Calculations on Mg2 Nb1 Zn3 in P4/mmm with r²SCAN+SOC yield a density of states within about 0.2 eV of the Fermi level of 0.379 states/eV per atom.
Calculations on Ni8 Sn1 in I4/mmm with PBEsol+SOC yield a density of states within about 0.2 eV of the Fermi level of 1.473 states/eV per atom, a largest spin moment on one atom of 0.356 μB and a largest orbital moment on one atom, in size of 0.028 μB.
With DFT-PBEsol, we obtain for Ru5 Ti3 in P-6m2 a density of states within about 0.2 eV of the Fermi level of 1.242 states/eV per atom.
With LAK, we obtain for Pt5 W1 in R32 a density of states within about 0.2 eV of the Fermi level of 0.812 states/eV per atom.
Calculations on Nb3 Ta2 Ti1 in P4/mmm with HISS yield a density of states within about 0.2 eV of the Fermi level of 1.374 states/eV per atom.
Calculations on C3 Nb2 W1 in Amm2 (on the lattice of WMo2C3) with DFT (LDA) yield a density of states within about 0.2 eV of the Fermi level of 0.581 states/eV per atom.
With DFT-r2SCAN, we obtain for Ge1 Ir3 La2 in R-3m a density of states within about 0.2 eV of the Fermi level of 0.566 states/eV per atom.
With DFT-r2SCAN, we obtain for LaScNi2Sn2 in P-3m1 (at 2 GPa) a density of states within about 0.2 eV of the Fermi level of 0.415 states/eV per atom.
Calculations on La6 Mn1 N2 Zn1 in I4/mmm (-2.4% biaxial strain in the (110) plane) with DFT-PBEsol yield a density of states within about 0.2 eV of the Fermi level of 0.937 states/eV per atom, a spin polarisation near the Fermi level of -7.19 %, a largest spin moment on one atom of 3.630 μB, an energy relative to the unstrained cell of 8.673 meV/atom and a mean in-plane stress, positive in tension of -2.634 GPa.
Calculations on ZrSnSeTe3 in P3m1 with v2-sregTM yield a density of states within about 0.2 eV of the Fermi level of 0.562 states/eV per atom.
Calculations on Pt3Ag2 in P-3m1 with LAK yield a density of states within about 0.2 eV of the Fermi level of 0.708 states/eV per atom.
Calculations on Ti2NbN3 in I4/mmm with DFT (LDA) yield a density of states within about 0.2 eV of the Fermi level of 0.410 states/eV per atom.
With DFT-r2SCAN, we obtain for O1 Zr3 in R-3c (on the lattice of Zr3N) a density of states within about 0.2 eV of the Fermi level of 0.376 states/eV per atom.
With DFT-r2SCAN, we obtain for sodium ozonide (NaO3) in P2_1 (-1% uniaxial strain along [001]) a density of states within about 0.2 eV of the Fermi level of 1.145 states/eV per atom, an energy relative to the unstrained cell of 0.078 meV/atom and a uniaxial stress, positive in tension of -0.099 GPa.
Calculations on Ga2 In6 Mn1 in P-62m with DFT (LDA) yield a density of states within about 0.2 eV of the Fermi level of 0.568 states/eV per atom and a largest spin moment on one atom of 3.887 μB.
Calculations on Ag1 Ni2 Ta1 in P4/mmm with r²SCAN+rVV10 yield a density of states within about 0.2 eV of the Fermi level of 0.886 states/eV per atom and a mean Fermi velocity of 2.777 10⁵ m/s.
With DFT-PBEsol, we obtain for Heusler NbCo2Al in Fm-3m (+1.6% biaxial strain in the (001) plane) a density of states within about 0.2 eV of the Fermi level of 0.360 states/eV per atom, a mean Fermi velocity of 2.986 10⁵ m/s, a spin polarisation near the Fermi level of 50.64 %, a largest spin moment on one atom of 1.021 μB, an energy relative to the unstrained cell of 6.285 meV/atom and a mean in-plane stress, positive in tension of 4.831 GPa. Measurements on unstrained NbCo2Al (Fm-3m) find an ordered moment of 0.67 μB (for Co).
Calculations on YScIrZn in F-43m with PBEsol+SOC yield a density of states within about 0.2 eV of the Fermi level of 0.557 states/eV per atom and a mean Fermi velocity of 4.969 10⁵ m/s.
With DFT-r2SCAN, we obtain for Ga1 Li3 in Fm-3m a density of states within about 0.2 eV of the Fermi level of 0.371 states/eV per atom, a mean Fermi velocity of 8.690 10⁵ m/s, a Drude plasma energy (mean over directions) of 6.916 eV and a resistivity times mean free path, ρλ (mean over directions) of 9.298 10⁻¹⁶ Ω m².
Calculations on Sb1 Te2 in C2/m (on the lattice of AsTe2) with PBEsol+D3 yield a density of states within about 0.2 eV of the Fermi level of 0.449 states/eV per atom.
Calculations on Ga1 Sc3 Zn2 in P-3m1 (-0.8% biaxial strain in the (0001) plane) with r²SCAN+rVV10 yield a density of states within about 0.2 eV of the Fermi level of 0.669 states/eV per atom.
Calculations on ZrTiTe4 in C2/m (+1.2% uniaxial strain along [100]) with r²SCAN+D3(BJ) yield a density of states within about 0.2 eV of the Fermi level of 0.312 states/eV per atom, an energy relative to the unstrained cell of 0.434 meV/atom and a uniaxial stress, positive in tension of 0.358 GPa.
Calculations on S3 Se1 V1 W1 in P3m1 (+1.5% biaxial strain in the (0001) plane, other dimensions held) with DFT-PBEsol yield a density of states within about 0.2 eV of the Fermi level of 0.336 states/eV per atom, a spin polarisation near the Fermi level of -56.42 % and a largest spin moment on one atom of 0.935 μB.
With r²SCAN+SOC, we obtain for Ir2 Rh1 V1 in P4/mmm (+2% biaxial strain in the (110) plane, other dimensions held) a density of states within about 0.2 eV of the Fermi level of 0.526 states/eV per atom, a mean Fermi velocity of 4.787 10⁵ m/s, an energy relative to the unstrained cell of 25.50 meV/atom and a mean in-plane stress, positive in tension of 14.13 GPa.